We ran PBEsol on the (11-20) surface plane of NiCu2Al in #166 (7.8 Å thick film) and found that its DOS within ~0.2 eV of E_F is 0.638 states/eV per atom.

We ran r²SCAN on BST50 in #225 and found that its calculated bandgap energy is 2.19 eV. As measured, Ba0.5Sr0.5TiO3 (alloy, Pm-3m) has an optical gap of 3.2 eV (film, spin-coated at 8000 rpm on Si(100), annealed 850 C, reflectance Tauc plot).

We ran PET-OMAD-S (machine-learned potential) on the (311) surface of Sr in Im-3m (8.0 Å film) and found that its γ_surf is 0.35 J m-2.

We ran r²SCAN on HfZrTi2Si8 in Cm and found that its lattice parameter along the a axis is 7.197 Å, its unit cell dimension b is 7.211 Å, its c lattice constant is 7.321 Å and its angle between the a and c axes of the conventional cell is 104.2 °.

When MgZnGe2O6 in #8 is calculated with PBEsol, the average distance between Mg and its 4 nearest neighbours is 1.963 Å and the average distance between Zn and its 4 nearest neighbours is 2.080 Å.

We ran PBEsol on a Pb substitutional on Al (Pb_Al) (site 4 of 4) in Al4Ga3P5As2 in #160 (8.33% Pb doping) (remark: doubtful) and found that its total magnetization of the cell is 0.190 μB and its maximum local spin moment is 0.024 μB.

We ran LDA on the (11-20) surface of YScAlN3 in P3m1 (9.5 Å film) and found that its conduction band minimum below the vacuum level is 2.61 eV.

We ran PBEsol on Si substituting for N in Ga4P3N in P-43m (1 in 4) (remark: doubtful: it includes the strain energy of another functional's geometry) and found that its substitution energy E_sub is 0.58 eV.

We ran PBE on B6P5N in #157 and found that its directionally averaged hole effective mass (harmonic mean) is 0.393 mₑ, its isotropic shear modulus μ (Hill approximation) is 175.3 GPa, its Young's modulus (Voigt–Reuss–Hill average) is 397.8 GPa, its highest Γ-point phonon frequency of the simulation cell is 850.1 1/cm, its mixing enthalpy with respect to P63mc BN and P63mc BP is 171.2 meV/atom and its Poisson's ratio (Voigt–Reuss–Hill average) is 0.135.

When alpha-LiFeO2-type lithium indium oxide is calculated with SevenNet-l3i5 (machine-learned potential), the formation enthalpy is -1.72 eV per atom.

When a Nb substitutional on Mo (Nb_Mo) in γ-molybdenum monocarbide in #187 (site fraction 1/18) is calculated with PBEsol, the lattice parameter along the a axis is 2.898 Å, the c lattice constant is 2.813 Å, the avg. dopant–NN distance (6 neighbors) is 2.219 Å and the change in average atomic volume is 0.607 %.

We ran PBEsol on the (1 1 0) surface plane of AuAgIn in #216 (4.5 Å thick film) and found that its mean NN distance is 2.759 Å, its geometric slab thickness excluding atomic radii is 2.407 Å and its shortest interatomic distance d_min is 2.751 Å.

We ran PBE+D3(BJ) on the (1 1 0) surface plane of B2 cesium hydride (10.9 Å thick film) and found that its ionisation energy is 2.79 eV.

When the (1 0 0) surface plane of zinc metastannate in #12 (19.0 Å thick film) is calculated with HSE06@PBE, the calculated bandgap energy is 2.24 eV. As measured, ZnSnO3 (phase not stated) has a band gap of 3.5 eV (1e+20 carriers per cm³).

We ran PBE+D3(BJ) on a nanosheet of HfSSe in #11 (1L) and found that its energy of cleavage is 0.39 J m-2.

We ran r²SCAN on the (001) surface of Fe2Si in I4/mmm (13.2 Å film) and found that its DOS within ~0.2 eV of E_F is 0.725 states/eV per atom, its spin polarization near the Fermi level is -38.80 % and its maximum local spin moment is 2.559 μB.

We ran PBE on the (0 1 0) surface plane of MgCu2TiO4 in #12 (4.6 Å thick film) and found that its ionisation energy is 4.50 eV.

When h-magnesium oxide is calculated with MACE-MPA-0 (machine-learned potential), the mean atomic volume is 11.2 Å^3/atom. In experiments on MgO (Fm-3m), the volume is 9.34 Å³/atom (diffraction).

When PtGe2 in Pnnm is calculated with PBEsol, the DOS within ~0.4 eV of E_F is 0.359 states/eV per atom.

We ran PBE on a N substitutional on O (N_O) in cubic tungsten trioxide (site fraction 1/24) and found that its substitution energy E_sub is 4.71 eV.

When CaCo2As2 in #139 is calculated with r²SCAN, the total magnetic moment per atom is 0.34 Bohr magnetons per atom.

We ran PBE on a sheet of BiSb3SeTe5 and found that its conduction band minimum below the vacuum level is 4.31 eV.

We ran PET-OMat-S (machine-learned potential) on cubic mercury telluride in #216 and found that its mean atomic volume is 37.1 Å^3/atom. In experiments on it, the volume is 34.01 Å³/atom (diffraction).

When the (0 0 1) surface plane of orthorhombic copper(II) sulfide (13.7 Å thick film) is calculated with PBE, the γ_surf is 0.56 J m-2.

We ran LDA on a P substitutional on Se (P_Se) (next to 2 Sn and 1 Zr) in ZrSnSe4 in #10 (site fraction 1/16) and found that its DOS within ~0.4 eV of E_F is 0.303 states/eV per atom.

We ran r²SCAN on the (0 1 0) surface plane of Ge2SeTe in #8 (10.1 Å thick film) and found that its γ_surf is 0.33 J m-2.

When neutral Te on the Cu site (Te_Cu) in RbLiCu2Te2 in #164 (simulation box of 24 atoms) is calculated with PBE (remark: doubtful: the moment doesn't fit the electron count, so bands are partly filled on this k-mesh), the total magnetization of the cell is 0.554 μB and the maximum local spin moment is 0.093 μB.

We ran WC on the (001) surface of NiH in Fm-3m (9.3 Å film) and found that its electron work function is 4.94 eV.

We ran PBE on 4H-SiC in P63mc and found that its formation enthalpy is -0.27 eV per atom. In the lab, SiC (P63mc) shows a formation enthalpy of -66.6 kJ/mol (4H).

We ran AM05 on NaLiBi2O6 in R32 and found that its highest Γ-point phonon frequency of the simulation cell is 582.0 1/cm.

When Ga2NAs in #156 is calculated with PBEsol, the lattice parameter along the a axis is 3.571 Å, the c lattice constant is 6.025 Å, the density ρ is 5.701 g/cm^3, the mean NN distance is 2.090 Å and the shortest interatomic distance d_min is 1.948 Å.

When a nanosheet of WMoSTe3 in #8 (2-layer stack) is calculated with HSE06@PBE (remark: doubtful), the ionisation energy is 5.19 eV.